Calculated properties

At the BEEF-vdW level, NSSc₂ (space group R3m) shows a cell volume per atom of 14.6 Å³/atom. At the rev-vdW-DF2 level, PtSiTi (space group P6₃mc) shows a cell volume per atom of 15.4 Å³/atom. At the hybrid DFT (HSE06) level, GeNbRu (space group P6̄m2) shows a cell volume per atom of 15.1 Å³/atom. At the DFT (PBEsol) level, Fe₂GeMn₄Si (space group P4̄m2) (at 4 GPa) (remark: doubtful) shows a cell volume per atom of 10.7 Å³/atom. According to SevenNet-l3i5 (machine-learned potential), InSb₂ScTe₆ (space group Imm2) has a cell volume per atom of 32.4 Å³/atom. At the PBE0 level, AlIn3NP3 (space group Cm) shows a cell volume per atom of 21.2 Å³/atom. According to PET-MAD-S 1.6 (machine-learned potential), Sc2AuGa3 (space group P3m1) has a cell volume per atom of 18.3 Å³/atom. At the hybrid DFT (HSE06) level, ordered Ti₁.₅Hf₀.₅Cu (space group P4/mmm) shows a cell volume per atom of 16.4 Å³/atom. According to vdW-DF3-opt2, PdSb₂ (space group Pnnm) (+2.4% uniaxial strain along [010]) has a cell volume per atom of 24.3 Å³/atom. As measured, unstrained PdSb2 (Pa-3) has a volume of 22.45 Å³/atom (diffraction). According to DFT (PBEsol), BaNiSe₃ (space group P6₃/mmc) has a cell volume per atom of 22.9 Å³/atom. At the Stillinger-Weber (force field) level, CdZnSSe (space group P3m1) (-0.8% biaxial strain in the (0001) plane) shows a cell volume per atom of 23.5 Å³/atom. At the DFT (PBEsol) level, CuIr₂Ta (space group I4/mmm) (+1.6% biaxial strain in the (001) plane) shows a cell volume per atom of 14.4 Å³/atom. At the DFT (r2SCAN) level, Cd₂HgSeTe₂ (space group P3m1) shows a cell volume per atom of 33.2 Å³/atom. According to GFN1-xTB (tight binding), In₅NP₄ (space group R3m) (-3% uniaxial strain along [0001]) has a cell volume per atom of 24.5 Å³/atom. At the DFT (LDA) level, Br₆InMnV (space group P312) shows a cell volume per atom of 26.7 Å³/atom. At the SCAN+rVV10 level, AlNbO₄ (space group I4̄m2) shows a cell volume per atom of 11.3 Å³/atom.